Computed values

PW91 run on CoGa3 in P4_2/mnm, #136, uniaxial [100] strain of +2%, laterally clamped finished: calculated bandgap = 0.00 eV [observed: unstrained CoGa3 (tetragonal, P42/mnm): band gap 0 eV (a metal, no gap)]
LDA+SOC run on MoSi in P2_13, #198 finished: calculated bandgap = 0.00 eV
PBEsol run on AlAsO4 in I-4, -3% uniaxial strain along [001] finished: calculated bandgap = 4.41 eV
PBEsol run on ScInGa2O6 in P3m1 finished: calculated bandgap = 1.95 eV
LDA run on MgGe2TiTe5 in P3m1, +1.5% shear strain between [1-100] and [0001] finished: calculated bandgap = 0.00 eV
revPBE run on Mg3CdZn2Se6 in P3m1, #156, [1-100], [0001] shear strain component = +3.38% finished: calculated bandgap = 1.33 eV
r2SCAN run on CoNi4Al5 in P4/mmm, #123, +1% [100] uniaxial strain finished: calculated bandgap = 0.00 eV
r²SCAN0 run on Ba2ScSbO6 in Fm-3m finished: calculated bandgap = 6.18 eV [observed: band gap 4.2 eV (powder, diffuse reflectance)]
PBEsol run on Ag3Cu3Sn2 in Pm, #6, biaxially strained by +3% in the (001) plane finished: calculated bandgap = 0.00 eV
PBE run on PtCrO2 in R-3m (remark: not the ground state) finished: calculated bandgap = 0.00 eV
RPBE run on ordered PbS0.75Se0.25 in Cmmm, #65 finished: calculated bandgap = 0.46 eV
HSE06@PBE run on ordered AlSe0.5S0.5 in P3m1, #156 finished: calculated bandgap = 2.01 eV